First-principles data

| formula | space group | method | remark | result | experiment |
|---|---|---|---|---|---|
| Gd2HfO5 | Pnma | r²SCAN | - | highest phonon frequency 800 cm-1; highest longitudinal phonon frequency at gamma 764 cm-1; mean phonon frequency 316 cm-1; Debye temperature of the mean phonon frequency 606 K; widest phonon gap 31 cm-1; zero point energy 58.7 meV/atom | - |
| CsRb3Mg2Pb2 | Pm | r²SCAN | may be too low, without LO-TO splitting | highest phonon frequency 284 cm-1 | - |
| Ni3Sn4 | R-3m | r²SCAN | - | highest phonon frequency 239 cm-1; mean phonon frequency 145 cm-1; Debye temperature of the mean phonon frequency 278 K; widest phonon gap 16 cm-1; zero point energy 27.0 meV/atom; isochoric specific heat at 298 K 0.256 J/(g K) | - |
| CdSc2S4 thiospinel | - | r²SCAN | - | highest phonon frequency 391 cm-1; highest longitudinal phonon frequency at gamma 389 cm-1; mean phonon frequency 211 cm-1; Debye temperature of the mean phonon frequency 406 K; widest phonon gap 0 cm-1; zero point energy 39.3 meV/atom | - |
| LiInRh4O8 | F-43m | r²SCAN | - | highest phonon frequency 631 cm-1; highest longitudinal phonon frequency at gamma 630 cm-1; mean phonon frequency 386 cm-1; Debye temperature of the mean phonon frequency 741 K; widest phonon gap 44 cm-1; zero point energy 71.9 meV/atom | - |
| BaPtIrO6 | P312 | r²SCAN | - | highest phonon frequency 682 cm-1; mean phonon frequency 355 cm-1; Debye temperature of the mean phonon frequency 681 K; widest phonon gap 152 cm-1; zero point energy 66.0 meV/atom; isochoric specific heat at 298 K 0.274 J/(g K) | - |
| K2PbO3 | Cmc21 | r²SCAN | - | highest phonon frequency 617 cm-1; highest longitudinal phonon frequency at gamma 617 cm-1; mean phonon frequency 233 cm-1; Debye temperature of the mean phonon frequency 446 K; widest phonon gap 62 cm-1; zero point energy 43.3 meV/atom | - |
| MnPS4 | C2/m | r2SCAN+rVV10 | may be too low, without LO-TO splitting | highest phonon frequency 471 cm-1 | - |
| Mg3Si4O10(OH)2 | P-1 | r2SCAN+rVV10 | - | highest phonon frequency 3823 cm-1; highest longitudinal phonon frequency at gamma 3823 cm-1; mean phonon frequency 620 cm-1; Debye temperature of the mean phonon frequency 1189 K; widest phonon gap 2661 cm-1; zero point energy 115.3 meV/atom | - |
| Cu4TiTe4 | I-42m | r²SCAN | - | highest phonon frequency 291 cm-1; highest longitudinal phonon frequency at gamma 285 cm-1; mean phonon frequency 137 cm-1; Debye temperature of the mean phonon frequency 263 K; widest phonon gap 86 cm-1; zero point energy 25.5 meV/atom | - |
| CaB6O10 | P21/c | r²SCAN | - | highest phonon frequency 1525 cm-1; highest longitudinal phonon frequency at gamma 1520 cm-1; mean phonon frequency 674 cm-1; Debye temperature of the mean phonon frequency 1294 K; widest phonon gap 91 cm-1; zero point energy 125.4 meV/atom | - |
| B2 ZrCo | Pm-3m | r²SCAN | - | highest phonon frequency 239 cm-1; mean phonon frequency 162 cm-1; Debye temperature of the mean phonon frequency 311 K; widest phonon gap 0 cm-1; zero point energy 30.1 meV/atom; isochoric specific heat at 298 K 0.315 J/(g K) | Debye temperature = 347 K (polycrystal, from elastic constants, from ultrasonic elastic moduli at 3 K) |
| Cs2Ni3S4 | P63/mmc | r2SCAN+rVV10 | - | highest phonon frequency 381 cm-1; mean phonon frequency 203 cm-1; Debye temperature of the mean phonon frequency 389 K; widest phonon gap 21 cm-1; zero point energy 37.7 meV/atom; isochoric specific heat at 298 K 0.356 J/(g K) | - |
| Zn2PdO4 | P4122 | r²SCAN | - | highest phonon frequency 656 cm-1; highest longitudinal phonon frequency at gamma 645 cm-1; mean phonon frequency 355 cm-1; Debye temperature of the mean phonon frequency 681 K; widest phonon gap 22 cm-1; zero point energy 66.1 meV/atom | - |
| Cs2AgF4 | Cmce | r²SCAN | - | highest phonon frequency 436 cm-1; highest longitudinal phonon frequency at gamma 436 cm-1; mean phonon frequency 157 cm-1; Debye temperature of the mean phonon frequency 301 K; widest phonon gap 59 cm-1; zero point energy 29.2 meV/atom | - |
| Rb4MnBr6 | R-3c | r2SCAN+U+rVV10 | - | highest phonon frequency 173 cm-1; highest longitudinal phonon frequency at gamma 173 cm-1; mean phonon frequency 87 cm-1; Debye temperature of the mean phonon frequency 166 K; widest phonon gap 6 cm-1; zero point energy 16.1 meV/atom | - |
| BaSr5S6 | C2/m | r2SCAN+rVV10 | - | highest phonon frequency 289 cm-1; highest longitudinal phonon frequency at gamma 289 cm-1; mean phonon frequency 157 cm-1; Debye temperature of the mean phonon frequency 302 K; widest phonon gap 0 cm-1; zero point energy 29.3 meV/atom | - |
| BaIrIn4 | Pmma | r²SCAN | - | highest phonon frequency 231 cm-1; mean phonon frequency 101 cm-1; Debye temperature of the mean phonon frequency 194 K; widest phonon gap 67 cm-1; zero point energy 18.8 meV/atom; isochoric specific heat at 298 K 0.185 J/(g K) | - |
| Sr2Cu2ZrS5 | C2/m | r²SCAN | may be too low, without LO-TO splitting | highest phonon frequency 341 cm-1 | - |
| Li3UO4 | I4/mmm | r2SCAN+U | - | highest phonon frequency 770 cm-1; highest longitudinal phonon frequency at gamma 770 cm-1; mean phonon frequency 315 cm-1; Debye temperature of the mean phonon frequency 605 K; widest phonon gap 50 cm-1; zero point energy 58.6 meV/atom | - |
| La2CoMnO6 | R-3 | r2SCAN+U | - | highest phonon frequency 669 cm-1; mean phonon frequency 317 cm-1; Debye temperature of the mean phonon frequency 607 K; widest phonon gap 15 cm-1; zero point energy 58.9 meV/atom; isochoric specific heat at 298 K 0.411 J/(g K) | - |
| CrRhAs | P-62m | r²SCAN | - | highest phonon frequency 288 cm-1; mean phonon frequency 170 cm-1; Debye temperature of the mean phonon frequency 325 K; widest phonon gap 6 cm-1; zero point energy 31.6 meV/atom; isochoric specific heat at 298 K 0.306 J/(g K) | Debye temperature = 232 K (single crystal, calorimetric, T^3 term of the low-temperature heat capacity) |
| MnZr(AsO4)2 | I-4m2 | r2SCAN+U | - | highest phonon frequency 953 cm-1; highest longitudinal phonon frequency at gamma 925 cm-1; mean phonon frequency 398 cm-1; Debye temperature of the mean phonon frequency 764 K; widest phonon gap 233 cm-1; zero point energy 74.0 meV/atom | - |
| Sr3SmRhO6 | R-3c | r²SCAN | - | highest phonon frequency 585 cm-1; highest longitudinal phonon frequency at gamma 585 cm-1; mean phonon frequency 283 cm-1; Debye temperature of the mean phonon frequency 543 K; widest phonon gap 19 cm-1; zero point energy 52.6 meV/atom | - |
| Ge3O4 | Pbam | r²SCAN | - | highest phonon frequency 700 cm-1; mean phonon frequency 343 cm-1; Debye temperature of the mean phonon frequency 659 K; widest phonon gap 0 cm-1; zero point energy 63.9 meV/atom; isochoric specific heat at 298 K 0.482 J/(g K) | - |
| phenacite-type Ge3N4 | - | r²SCAN | - | highest phonon frequency 930 cm-1; highest longitudinal phonon frequency at gamma 930 cm-1; mean phonon frequency 476 cm-1; Debye temperature of the mean phonon frequency 913 K; widest phonon gap 276 cm-1; zero point energy 88.5 meV/atom | - |
| half-Heusler ZrIrAs | F-43m | r²SCAN | - | highest phonon frequency 258 cm-1; highest longitudinal phonon frequency at gamma 238 cm-1; mean phonon frequency 168 cm-1; Debye temperature of the mean phonon frequency 323 K; widest phonon gap 17 cm-1; zero point energy 31.3 meV/atom | - |
| CaMg2SbAs | P3m1 | r2SCAN+rVV10 | - | highest phonon frequency 316 cm-1; highest longitudinal phonon frequency at gamma 286 cm-1; mean phonon frequency 174 cm-1; Debye temperature of the mean phonon frequency 333 K; widest phonon gap 0 cm-1; zero point energy 32.3 meV/atom | - |
| SrCaCoF7 | Pnma | r2SCAN+U | - | highest phonon frequency 617 cm-1; highest longitudinal phonon frequency at gamma 617 cm-1; mean phonon frequency 256 cm-1; Debye temperature of the mean phonon frequency 491 K; widest phonon gap 6 cm-1; zero point energy 47.6 meV/atom | - |
| GdInO3 | Pnma | r²SCAN | - | highest phonon frequency 628 cm-1; highest longitudinal phonon frequency at gamma 625 cm-1; mean phonon frequency 296 cm-1; Debye temperature of the mean phonon frequency 568 K; widest phonon gap 0 cm-1; zero point energy 55.1 meV/atom | - |
| Sr3Mn2RhO9 | P-3m1 | r2SCAN+U | has imaginary modes; may be too low, without LO-TO splitting | highest phonon frequency 719 cm-1 | - |
| Mg3HgS4 | Pmn21 | r²SCAN | - | highest phonon frequency 413 cm-1; highest longitudinal phonon frequency at gamma 413 cm-1; mean phonon frequency 222 cm-1; Debye temperature of the mean phonon frequency 427 K; widest phonon gap 18 cm-1; zero point energy 41.4 meV/atom | - |